r²SCAN gives cubic perovskite LiBaF₃ (remark: of the electrons alone, at long wavelengths) a refractive index of 1.58 and an optical birefringence of 0.000. Experiment gives LiBaF3 (Pm-3m) a refractive index of 1.64 (at 193 nm). GGA-PBE predicts that 1:2 ordered perovskite Ba₃MgNb₂O₉ has a static dielectric constant of 54. When Ba3MgNb2O9 (P-3m1) is measured, the static permittivity is 32 (complex perovskite, ceramic, microwave frequency). B3LYP gives spinel ZnCr₂Se₄ a formation enthalpy of -0.9 eV per atom. LAK predicts that orthorhombic CoP has a V/N of 12 Å³ per atom. Experimentally, CoP (Pnma) has a volume of 11.66 Å³/atom (diffraction). r2SCAN+rVV10, corrected for spin-orbit coupling predicts that spinel HgCr₂Se₄ has a computed band gap of 0.0 eV. As measured, it has a band gap of 0.8 eV (295 K, optical absorption edge). LDA gives trirutile ZnTa₂O₆ a cell length a of 4.695 Å and a cell parameter along the c axis of 9.083 Å. G0W0 from r2SCAN+U with spin-orbit coupling gives CrOCl (space group Pmmn, no. 59) (at the r2SCAN+U+rVV10 geometry) a computed band gap of 3.4 eV. In the lab, it shows a band gap of 3.2 eV. HSE06+D3 gives CeSn₃ (space group Pm3̄m, no. 221) a V/N of 25 Å³ per atom. In experiments on CeSn3 (Pm-3m), the volume is 26.14 Å³/atom (diffraction). RPBE predicts that B2 YAu (space group Pm-3m) has a formation enthalpy of -0.9 eV per atom. B3LYP gives C11b Hf₂Cu a cell length a of 3.196 Å and a cell parameter along the c axis of 11.412 Å. Experiment gives it a = 3.164, c = 11.153 Å (C11b). revPBE+D3 gives Bi₂Hg₃S₂Cl₈ (space group C2/m, no. 12) a cell length a of 13.073 Å, a b-axis length of 7.409 Å, a cell parameter along the c axis of 9.258 Å and a ∠(a, c) of 117.49 deg. As measured, Bi2Hg3S2Cl8 (C2/m) has a = 12.938, b = 7.383, c = 9.261 Å (on the paper's own axes). HSE gives AgAuTe4 (space group P2/c) a V/N of 30 Å³ per atom. Experiment gives it a volume of 27.81 Å³/atom (diffraction). HSE06+D3 gives CoP2 (space group P21/c) a computed direct band gap of 0.54 eV. Measurements on CoP2 (P21/c) find a band gap of 0.34 eV (powder, temperature dependence of resistivity). RPBE gives BiSeI (space group Pnma, no. 62) (remark: it relaxed far from the starting structure) a cell length a of 11.530 Å, a b-axis length of 4.399 Å and a cell parameter along the c axis of 12.675 Å. In experiments on it, a = 8.707, b = 4.22, c = 10.584 Å (on the paper's own axes). r2SCAN+rVV10 predicts that cubic CoSe2 (space group Pa-3) has a compressional wave velocity vp of 4.91 km/s, a shear sound velocity of 2.90 km/s and a T_Debye of 374 K. Experiment gives it a Debye temperature of 345 K (calorimetric, low-temperature specific heat). r²SCAN gives Eu2W3O12 (space group C2/c) a Eu spin moment of 5.96 μ_B. G0W0 from HSE06 gives Tl₂Hg₃Se₄ (space group C2/c, no. 15) (cell and ions relaxed in r2SCAN+rVV10) a computed band gap of 2.1 eV. In the lab, it shows an optical gap of 1.57 eV (at an unstated temperature). PBE+D3 gives huntite-type YAl₃(BO₃)₄ an elastic stiffness coefficient c33 of 259 GPa, an elastic stiffness coefficient c44 of 69.3 GPa and an elastic stiffness coefficient c66 of 97.6 GPa. Experiment gives YAl3(BO3)4 (R32) a C33 of 270.9 GPa (295 K, ultrasonic pulse-echo) and a C44 of 74.9 GPa (295 K, ultrasonic pulse-echo). r²SCAN gives orthorhombic Ba₂SiO₄ (space group Pnma, no. 62) a formation enthalpy of -3.3 eV per atom. In experiments on it, the formation enthalpy is -2297 kJ/mol (298 K, calorimetry). r²SCAN gives cubic BAs (cell and ions relaxed in r2SCAN+rVV10) an electronic dielectric constant of 9.30. PBE0 gives NaCl-type TmTe (4f electrons treated as valence) a computed band gap of 1.5 eV. Experiment gives TmTe (Fm-3m) a band gap of 0.35 eV (optical). HSEsol predicts that Magnéli phase W₁₈O₄₉ has a formation enthalpy of -2.2 eV per atom. In experiments on it, the formation enthalpy is -13800 kJ/mol, or -2.13 eV/atom (monoclinic). GGA-PBEsol gives jeppeite (K2Ti6O13) (space group C2/m) a cell length a of 15.566 Å, a b-axis length of 3.780 Å, a cell parameter along the c axis of 9.106 Å and a ∠(a, c) of 99.77 deg. r2SCAN+D3 gives CaZnOS (space group P63mc) a V/N of 17 Å³ per atom.